Calculated properties

We ran r2SCAN+U on LiMn3O4 in Cmmm and found that its largest atomic magnetic moment is 4.08 μB, its spontaneous magnetization is 0.00 T, its absolute DOS spin polarization at E_F is 0.00 % and its energy of the lowest non-ferromagnetic order relative to the ferromagnetic state is -51 meV per magnetic atom.

We ran DFT (r2SCAN) on monoclinic SrGa2GeN4 in #7 and found that its average volume per atom is 13.1 Å^3/atom.

We ran HSE06+D3 on tellurite (TeO2) and found that its computed smallest direct band-gap energy E_g,dir is 3.34 eV, its theoretical density is 5.89 g/cc and its energy relative to competing phases is -62 meV/atom. Experiment gives TeO2 (Pbca) an optical gap of 3.7 eV (optical absorption) and a density of 5.9 g/cm³ (orthorhombic, 298 K).

When a (102)-oriented surface of orthorhombic WFe5P3 in #38 is calculated with DFT (r2SCAN), the specific surface energy is 1.48 J m-2.

When triclinic Cu4Bi2O in #2 is calculated with r2SCAN+rVV10, the net magnetic moment μ is 0.00 Bohr magnetons per atom.

We ran DFT (r2SCAN) on Sc2GaB2 in Pmm2 and found that its theoretical density is 4.33 g/cc, its energy relative to competing phases is 71 meV/atom, its cohesive energy is 5.40 eV atom⁻¹ and its DOS(E_F) is 0.41 per eV per atom.

When a (102)-oriented surface of tetragonal PbGeAs2 in #122 is calculated with r2SCAN+rVV10, the specific surface energy is 0.43 J m-2.

We ran DFT (r2SCAN) on monoclinic Cu2Ru2O5 in #12 and found that its computed band gap is 0.51 eV.

When tetragonal CuBe2GaS4 in #82 is calculated with DFT (r2SCAN), the average volume per atom is 16.3 Å^3/atom.

When trigonal KAl2IrO6 in #149 is calculated with r2SCAN+rVV10 (remark: the magnetic order is undecided), the largest atomic magnetic moment is 0.86 μB, the spontaneous magnetization is 0.17 T and the energy of the lowest non-ferromagnetic order relative to the ferromagnetic state is 1 meV per magnetic atom.

We ran DFT (r2SCAN) on cubic Mn3AlC in #221 and found that its bulk modulus K is 117 GPa.

We ran r2SCAN+U+rVV10 on tetragonal CsMo2Br7 in #141 and found that its largest atomic magnetic moment is 2.22 μB, its spontaneous magnetization is 0.00 T and its energy of the lowest non-ferromagnetic order relative to the ferromagnetic state is -27 meV per magnetic atom.

We ran DFT (r2SCAN) on a (100)-oriented surface of orthorhombic MoMn4Fe3 in #69 and found that its specific surface energy is 2.09 J m-2.

We ran DFT (r2SCAN) on BaSr2MoSe6 in Pca21 and found that its theoretical density is 5.00 g/cc, its energy relative to competing phases is 52 meV/atom and its cohesive energy is 4.25 eV atom⁻¹.

When cubic LiMgIrH6 in #216 is calculated with hybrid DFT (HSE06), the computed band gap is 4.51 eV.

We ran HSE06+D3 on monoclinic InTaS4 in #14 and found that its average volume per atom is 20.3 Å^3/atom.

When monoclinic PdCu2Sb2 in #12 is calculated with r2SCAN+rVV10, the average volume per atom is 18.6 Å^3/atom.

When orthorhombic ZrMnNi in #38 is calculated with DFT (r2SCAN), the largest atomic magnetic moment is 3.29 μB, the spontaneous magnetization is 0.66 T, the absolute DOS spin polarization at E_F is 12 % and the energy of the lowest non-ferromagnetic order relative to the ferromagnetic state is 22 meV per magnetic atom.

We ran DFT (r2SCAN) on cubic Ge12Si5 in #227 (NM calculation) and found that its average volume per atom is 25.2 Å^3/atom.

When rhombohedral InVO3 in #161 is calculated with r2SCAN+U, the net magnetic moment μ is 0.40 Bohr magnetons per atom.

We ran DFT (r2SCAN) on orthorhombic CoGe in #62 (NM calculation) and found that its E_f is -0.04 eV atom⁻¹.

When cubic InAl3As4 in #215 is calculated with hybrid DFT (HSE06), the E_f is -0.54 eV atom⁻¹.

When Cu3MnO4 in C2/m is calculated with r2SCAN+U, the bulk modulus K is 130 GPa.

When Ti2Si2O7 in P21/c is calculated with r2SCAN+U, the average volume per atom is 11.0 Å^3/atom.